Computed values

crystal	symmetry	case	method	remark	result	measured
TaGa2Al3	P-4m2	-	optB88-vdW	-	calculated band gap 0.00 eV	-
RhAuAg4	Pmmm	-	N12	-	calculated band gap 0.00 eV	-
PtAu	P-3m1	-	r²SCAN	-	resistivity at 300 K 12.0 μΩ cm	Au0.5Pt0.5 (alloy): resistivity 43.5 μΩ cm (quenched single-phase solid solution, approximate maximum near 50% Au)
K2CdSiS4	C2	-	r²SCAN	-	static dielectric constant 10.3	-
TiZrSnS6	Cm	-	HSE06+D3(BJ)	-	calculated band gap 1.05 eV	-
sodium monosilicide (NaSi)	P3m1	-	rev-vdW-DF2	-	formation energy 0.03 eV per atom	-
potassium azide (KN3)	P4/mmm	-	SevenNet-l3i5+D3(BJ) (machine-learned potential)	-	formation energy -0.28 eV per atom	KN3 (I4/mcm): formation enthalpy -1.4 kJ/mol, or -0.00363 eV/atom (298 K)
Pb2Sn2TeS2Se	Cm	-	GGA-PBEsol	-	volume 27.1 Å³ per atom	-
PdAuZn	Cm	-1.5% biaxial strain in the (001) plane	r²SCAN	-	density of states within about 0.2 eV of the Fermi level 0.224 states/eV per atom; energy relative to the unstrained cell 4.527 meV/atom; mean in-plane stress, positive in tension -3.157 GPa	-
Ca2ZnNi2	Immm	+0.8% biaxial strain in the (100) plane	HSE	-	density of states within about 0.2 eV of the Fermi level 0.378 states/eV per atom; energy relative to the unstrained cell 0.530 meV/atom; mean in-plane stress, positive in tension 0.603 GPa	-
Zr3SiO	Cmcm	-	OFR2	-	formation energy -1.59 eV per atom	-
TiCr2	Fd-3m	+2.25% shear strain between [001] and [110]	HSE	-	calculated band gap 0.00 eV	-
BaLa	P-6m2	-	PET-OMat-S (machine-learned potential)	-	lowest optical phonon at the zone centre (negative if imaginary) 40.19 cm⁻¹	-
In3Ga2N5	R3m	-	PET-OMat-S (machine-learned potential)	-	shear modulus (Hill average) 67.01 GPa; Young's modulus (Hill average) 172.0 GPa; elastic constant C11 232.2 GPa; elastic constant C12 82.66 GPa; elastic constant C13 70.90 GPa; elastic constant C33 277.8 GPa	-
InGaAs2O8	P-1	-	HSE	-	volume 10.1 Å³ per atom	-
Sn3Ge2C	I-4m2	-1% uniaxial strain along [001]	r²SCAN	-	density of states within about 0.2 eV of the Fermi level 0.096 states/eV per atom; energy relative to the unstrained cell 0.577 meV/atom; uniaxial stress, positive in tension -0.792 GPa	-
ReInAl2	I4/mmm	on the lattice of MnInAl2	GGA-PBEsol	-	density of states within about 0.2 eV of the Fermi level 0.629 states/eV per atom; mean Fermi velocity 3.376 10⁵ m/s	-
Li2HfBr6	P-31m	-	PET-OMAD-S+D3(BJ) (machine-learned potential)	-	bulk modulus 18 GPa	-
calcium difluoride (CaF2)	Fm-3m	started as Immm	MS-PBEl	-	formation energy -3.85 eV per atom	formation enthalpy -1220 kJ/mol, or -4.215 eV/atom (298 K)
ZrNi4Sn	F-43m	on the lattice of ZrNi4Zn	HSE	-	calculated band gap 0.00 eV	-
zinc germanium dinitride (ZnGeN2)	R-3m	-1% biaxial strain in the (10-10) plane	GGA-PBEsol	-	volume 9.3 Å³ per atom	unstrained ZnGeN2 (Pna21): volume 11.40 Å³/atom (diffraction)
TaWRu4Pt2	I4/mmm	-	SevenNet-l3i5 (machine-learned potential)	-	shear modulus (Hill average) 76.80 GPa; Young's modulus (Hill average) 211.1 GPa; elastic constant C11 378.2 GPa; elastic constant C12 197.4 GPa; elastic constant C13 255.1 GPa; elastic constant C33 360.0 GPa	-
BaSrCu2Sb2	Imm2	-	rev-vdW-DF2	-	density of states within about 0.4 eV of the Fermi level 0.220 states/eV per atom	-
VWRhPt	Pmmm	+1.5% shear strain between [100] and [001]	HSE	without LO-TO splitting	highest zone-center phonon frequency 246 cm⁻¹	-
Sr2IrZn	R3m	-	GGA-PBEsol	-	elastic constant C33 23.25 GPa; elastic constant C44 4.33 GPa; Drude plasma energy (mean over directions) 3.619 eV; Drude plasma energy (in the basal plane) 3.582 eV; Drude plasma energy (along c) 3.690 eV; resistivity times mean free path, ρλ (mean over directions) 16.96 10⁻¹⁶ Ω m²	-
HfPbGe2O8	Pmmm	-	GGA-PBEsol	-	lowest optical phonon at the zone centre (negative if imaginary) 68.92 cm⁻¹	-
AlB2-type ScZn2	-	-	MACE-MPA-0 (machine-learned potential)	-	shear modulus (Hill average) 48.51 GPa; Young's modulus (Hill average) 119.1 GPa; elastic constant C11 164.9 GPa; elastic constant C12 43.62 GPa; elastic constant C13 38.79 GPa; elastic constant C33 102.0 GPa	-
CdHgZn2Te4	R3m	-	Stillinger-Weber (force field)	-	volume 31.0 Å³ per atom	-
barium diazenide (BaN2)	I4/mmm	-	PET-OMAD-S (machine-learned potential)	-	volume 17.9 Å³ per atom	BaN2 (C2/c): volume 18.39 Å³/atom (295 K, diffraction)
dibarium germanate (Ba2GeO4)	Pnma	-	r²SCAN	-	highest zone-centre vibration of the computed cell 769.0 cm⁻¹	-
BaLuO6I	P312	-	BLYP	-	bulk modulus 69 GPa	-
AuInSn2	P4/mmm	-	LDA	-	calculated band gap 0.00 eV	-